Crystal  Symmetry  measured  Functional  Remark  Heat of formation [eV per atom]
EuMg2Ge2  I4/mmm  -  DFT-HSE06  doubtful: it includes the strain energy of another functional's geometry  -0.50
monoclinic Mo$_{4}$TiSTe$_{9}$  Cm  -  DFT (LDA)  doubtful: it includes the strain energy of another functional's geometry  -0.35
tetragonal HfTa$_{2}$N  P4/nmm  -  r2SCAN-L  -  -0.89
tetragonal K$_{2}$BaSiSe$_{4}$  I-42m  -  DFT (LDA)  doubtful: it includes the strain energy of another functional's geometry  -1.13
trigonal Ba$_{2}$CaSe$_{3}$  P-3m1  -  DFT-PBEsol  -  -2.03
Al4As4GaInP2  Cm, no. 8  -  DFT (LDA)  -  -0.42
Fe5MnNi6  Immm  -  SevenNet-l3i5 (machine-learned potential)  -  -0.09
tetragonal CdZr$_{2}$Mo  P4/mmm  -  DFT-r2SCAN  -  -0.13
orthorhombic Mn$_{2}$Co$_{2}$PdPt$_{5}$Ni$_{6}$  Fmm2  -  DFT-PBEsol  -  -0.12
tetragonal RbPbCl$_{3}$  I4/mcm  -  SG4  -  -1.43
D022 ZrAl$_{3}$  I4/mmm  ZrAl3 (D023 tetragonal (tI16), I4/mmm): formation enthalpy = -206.4 kJ/mol (298 K, solution calorimetry in liquid Al)  RPA@r2SCAN  -  -0.49
cubic Pt$_{3}$Si  Pm-3m  Pt3Si (phase not stated): formation enthalpy = -211 kJ/mol (298 K)  SCAN  -  -0.40